Within RPBE, zinc-blende cadmium telluride [F-43m] is found to have a calculated bandgap of 0.62 eV. Experiment gives CdTe (F-43m) a band gap of 1.44 eV.